formula & symmetry & system & functional & result & lab value \\
\hline
Hf$_2$Sn$_2$S$_3$Se$_5$ & Cm, no. 8 & nanosheet, 2 ML & r2SCAN+D3(BJ) & conduction-band effective mass 0.63 m0 & - \\
TiNbO4 & - & (100) film, about 10 Å thick ({110} on the underlying tetragonal axes), with Se for the outermost O & AM05 & magnetization M 0.05 μ_B/atom & - \\
InPS4 & I-4 & - & r2SCAN+D3(BJ)-ATM & calculated widest band gap in the vicinity of the Fermi level 2.852 eV; calculated occupied-unoccupied gap 2.852 eV & band gap = 3.44 eV \\
rucklidgeite (PbBi$_2$Te$_4$) & - & nanosheet, 2 ML & LAK & E$_{vac}$ − E$_{VBM}$ 5.12 eV & - \\